trigonal CrNdO₆Te (P3̄1c)
functional: r²SCAN+U
remark: 4f moments left out
largest atomic moment: 2.43 μB
magnetisation: 0.00 T
lead of parallel spins over the best other order: -5 meV per magnetic atom

Pd4AuO5 (P42/m)
functional: DFT-r2SCAN
largest atomic moment: 0.30 μB
magnetisation: 0.00 T
size of the spin polarisation at Fermi level: 0.00 %
lead of parallel spins over the best other order: -10 meV per magnetic atom

monoclinic O₄PtV (P2₁/m)
functional: r²SCAN+U
remark: the magnetic order is undecided
largest atomic moment: 0.79 μB
magnetisation: 0.00 T
lead of parallel spins over the best other order: -0.5 meV per magnetic atom

rhombohedral Fe₇O₁₂ (R3)
functional: DFT-r2SCAN
largest atomic moment: 3.69 μB
magnetisation: 0.00 T
size of the spin polarisation at Fermi level: 0.00 %
lead of parallel spins over the best other order: -305 meV per magnetic atom

orthorhombic Ba₂GaY (Cmcm)
functional: DFT-r2SCAN
largest atomic moment: 0.09 μB
magnetisation: 0.00 T
size of the spin polarisation at Fermi level: 0.00 %

L10 NiPt (P4/mmm)
functional: DFT-r2SCAN
largest atomic moment: 0.98 μB
magnetisation: 0.57 T
size of the spin polarisation at Fermi level: 61 %
lead of parallel spins over the best other order: 36 meV per magnetic atom
measured: Ni0.5Pt0.5 (alloy, Fm-3m): ordered moment = 0.28 μB (for Ni, magnetic diffuse neutron scattering); NiPt (disordered, Fm-3m): saturation moment per atom = 0.25 μB (disordered, vibrating sample magnetometer)

AcTiO3 (Pm-3m)
functional: DFT-r2SCAN
largest atomic moment: 0.33 μB
magnetisation: 0.00 T
size of the spin polarisation at Fermi level: 0.00 %
lead of parallel spins over the best other order: -8 meV per magnetic atom

tetragonal Ca₂CoMnN₂ (P4₂/mnm)
functional: DFT-r2SCAN
largest atomic moment: 2.94 μB
magnetisation: 0.00 T
size of the spin polarisation at Fermi level: 0.00 %

rhombohedral Bi₆FeMn₅ (R3̄)
functional: DFT-r2SCAN
largest atomic moment: 4.11 μB
magnetisation: 0.92 T
size of the spin polarisation at Fermi level: 4 %
lead of parallel spins over the best other order: 76 meV per magnetic atom

calcite-type titanium borate
functional: DFT-r2SCAN
largest atomic moment: 0.74 μB
magnetisation: 0.25 T
lead of parallel spins over the best other order: 3 meV per magnetic atom

cubic C₁₈Fe₁₂Y₁₁ (I4̄3m)
functional: DFT-r2SCAN
remark: the magnetic order is undecided
largest atomic moment: 1.51 μB
magnetisation: 0.02 T
size of the spin polarisation at Fermi level: 20 %
lead of parallel spins over the best other order: -16 meV per magnetic atom

orthorhombic Cu₂O₅Y₂ (Pmmn)
functional: r²SCAN+U
largest atomic moment: 0.61 μB
magnetisation: 0.00 T
lead of parallel spins over the best other order: -62 meV per magnetic atom

CoPt2 (P-3m1)
functional: DFT-r2SCAN
largest atomic moment: 2.19 μB
magnetisation: 0.00 T
size of the spin polarisation at Fermi level: 0.00 %
lead of parallel spins over the best other order: -21 meV per magnetic atom

monoclinic O₁₁Ti₇ (C2/m)
functional: DFT-r2SCAN
remark: the magnetic order is undecided
largest atomic moment: 0.31 μB
magnetisation: 0.00 T
size of the spin polarisation at Fermi level: 0.00 %

Ti3V2Sn3 (P63/mcm)
functional: DFT-r2SCAN
largest atomic moment: 1.74 μB
magnetisation: 0.00 T
size of the spin polarisation at Fermi level: 0.00 %
lead of parallel spins over the best other order: -187 meV per magnetic atom

triclinic BaCs₄KNi₆O₁₂ (P1̄)
functional: r²SCANh
largest atomic moment: 1.61 μB
magnetisation: 0.00 T
lead of parallel spins over the best other order: -16 meV per magnetic atom